DFT results

The (11-20) surface of ScInSe2 in R-3m (5.8 Å film) was studied in HSE06, where its theoretical minimum direct energy gap equals 1.509 eV.

A Sn dopant on a Nb site (SnNb) in a sheet of Nb2PdTe6 (substitution level 1/6) was studied in PBEsol, where its work function equals 4.58 eV.

the ScSrAs (100) surface in P4/nmm (6.4 Å slab) was studied in MS-B86bl (remark: doubtful: it includes the strain energy of another functional's geometry), where its surface formation energy equals 0.71 J/m2.

Within HSE06, the Ru2BaGe2 (010) surface in Fddd (10.5 Å slab) is found to have a theoretical band-gap energy of 0.00 eV.

Within mBEEF, a Co dopant on a Sc site (CoSc) in NaCl-type scandium monosulfide (substitution level 1/16) is found to have an electronic density of states near the Fermi level (within about 0.4 eV) of 0.510 states/eV per atom.

A Te dopant on a S site (TeS) in epsilon-indium sulfide (substitution level 1/24) was studied in HSE06, where its length of lattice vector a equals 6.621 angstrom, its c-axis lattice parameter equals 17.78 angstrom, its mean distance between the dopant and its 4 nearest neighbours equals 2.830 angstrom and its change in cell volume per atom equals 1.813 %.

Within AM05, a neutral Mg-on-Sb antisite in Mg2Pt5Sb in Pbam (32-atom cell) is found to have an electronic density of states near the Fermi level (within about 0.4 eV) of 0.280 states/eV per atom.

Within HSE06, the Al5Sc4Mg (110) surface in P4/mmm (6.7 Å slab) is found to have a work function of 3.99 eV.

A sheet of Sb4STe5 was studied in LDA, where its EA equals 4.55 eV.

Within r2SCAN, a neutral Zn-site vacancy (VZn) (site 1 of 3) in Zn4AgBa2Ge3 in P-4m2 (40-atom simulation cell) is found to have an electronic density of states near the Fermi level (within about 0.4 eV) of 0.358 states/eV per atom.

A Se dopant on a S site (SeS) in tellurium disulfide in C2 (substitution level 1/16) was studied in r2SCAN+D3(BJ), where its length of lattice vector a equals 7.923 angstrom, its b-axis length equals 4.184 angstrom, its c-axis lattice parameter equals 4.927 angstrom, its mean distance between the dopant and the closest atom equals 2.252 angstrom and its change in cell volume per atom equals 0.524 %.

Within PBEsol, a neutral H interstitial (H_{i}) in VZrSi2O7 in C2 (33-site supercell, all Δμ = 0 relative to the elemental phases) is found to have an energy of formation of 0.66 eV.

Cd2SnGeP3As in P1 was studied in PET-OMat-S+D3(BJ) (machine-learned potential), where its arithmetic mean of the Voigt and Reuss shear moduli equals 30.21 GPa, its E_VRH equals 78.18 GPa, its highest Γ-point phonon frequency of the simulation cell equals 361.8 cm-1, its mixing energy relative to Cd2Ge2P3As and Cd2Sn2P3As in the C2 structure equals 1.342 meV per atom, its Poisson's ratio from the Hill-averaged bulk and shear moduli equals 0.294 and its longitudinal wave speed cL in a polycrystal equals 4.567 km s⁻¹.

HfPo in P63/mmc was studied in r2SCAN, where its length of lattice vector a equals 3.760 angstrom and its c-axis lattice parameter equals 8.291 angstrom. Experimentally, it has a = 4.058, c = 6.717 Å (diffraction).

A free-standing 2D crystal of TaNaBr6 in C2/m (2L) was studied in r2SCAN+D3(BJ), where its ionization energy equals 7.25 eV.

Within GAM, the AlW4Ta5 (101) surface in P4/mmm (9.6 Å slab) is found to have an electronic density of states near the Fermi level (within about 0.2 eV) of 0.744 states/eV per atom.

A neutral Mg antisite on the Pd site (MgPd) in Ga3AuPd2Mg3 in P-62m (27-site supercell, all Δμ = 0 relative to the elemental phases) was studied in HSE06 (remark: doubtful: it includes the strain energy of another functional's geometry), where its energy of formation equals 1.93 eV.

A (100) film of Co3Si (about 8 Å thick, with Fe for the outermost Co) was studied in HSE06 (remark: doubtful: the cells may differ in a second way, such as a distortion that only some of them made, so their differences needn't come from the stated change), where its largest on-site spin moment equals 3.096 μB.

the Co2CuSrF8 (010) surface in Cmmm (10.8 Å slab) was studied in PBEsol (remark: doubtful: the cell isn't fully relaxed), where its theoretical band-gap energy equals 0.00 eV.

Within sX-LDA, an Ag dopant on a Ca site (AgCa) in a sheet of MgCaSbI (substitution level 1/8) (remark: doubtful) is found to have a work function of 6.47 eV.

Pb substituting for Sb in a sheet of CoSb2O3Br2 (12.5% Pb) was studied in HSE06 (remark: not the ground state; doubtful), where its ionization energy equals 6.92 eV.

Within LDA, Te substituting for B in VB2 in P-3m1 (1 in 36) is found to have an electronic density of states near the Fermi level (within about 0.4 eV) of 0.490 states/eV per atom.

AgHg2AlTe4 in I-42m was studied in sX-LDA, where its theoretical maximum bandgap in the neighbourhood of the Fermi energy equals 0.697 eV and its theoretical E_gap (HOMO-LUMO) equals 0.697 eV.

Within PET-MAD-S 1.6 (machine-learned potential), SnSi8C in Cm is found to have an arithmetic mean of the Voigt and Reuss shear moduli of 58.10 GPa, an E_VRH of 144.1 GPa, a Poisson's ratio from the Hill-averaged bulk and shear moduli of 0.240, an empirically estimated Vickers hardness of 8.772 GPa, a longitudinal wave speed cL in a polycrystal of 7.397 km s⁻¹ and an aggregate shear-wave velocity VS of 4.328 km s⁻¹.

Within PBEsol+DMFT, a slab model of the (0001) surface of CoRu4 (~11 Å thick ({111} of the parent cubic lattice), outermost Ru replaced by Cu) is found to have a theoretical band-gap energy of 0.00 eV.

Zn3Cd4MgO8 in P3m1 was studied in HSE06, where its theoretical maximum bandgap in the neighbourhood of the Fermi energy equals 1.047 eV and its theoretical E_gap (HOMO-LUMO) equals 1.047 eV.

An Ag dopant on a Ti site (AgTi) in tetragonal lead titanate in P4mm (substitution level 1/8) was studied in r2SCAN+rVV10 (remark: doubtful: the moment doesn't fit the electron count, so bands are partly filled on this k-mesh), where its total magnetization of the cell equals 0.852 μB and its largest on-site spin moment equals 0.348 μB.

Within r2SCAN, WTaSiC3 in Cm is found to have an atomic volume of 12.4 A^3/atom.

Within HISS, the Ru3Ta5 (110) surface in P4/mmm (4.5 Å slab) (remark: doubtful: it includes the strain energy of another functional's geometry) is found to have a surface formation energy of 2.82 J/m2.

A Sb dopant on a Te site (SbTe) (site 5 of 5) in ordered ZnSe0.375Te0.625 in P3m1 (substitution level 1/15) was studied in r2SCAN, where its energy of substitution equals 1.68 eV.

Within HSE06, a Sb dopant on a Bi site (SbBi) in BiMoF6 in R-3 (substitution level 1/4) (remark: doubtful: it relaxed to a cell whose proportions differ from the given one's by over 8%) is found to have an energy of substitution of 0.80 eV.

the ordered MgSe0.5Te0.5 (11-20) surface in R3m (10.9 Å slab) was studied in PBEsol, where its theoretical band-gap energy equals 2.26 eV.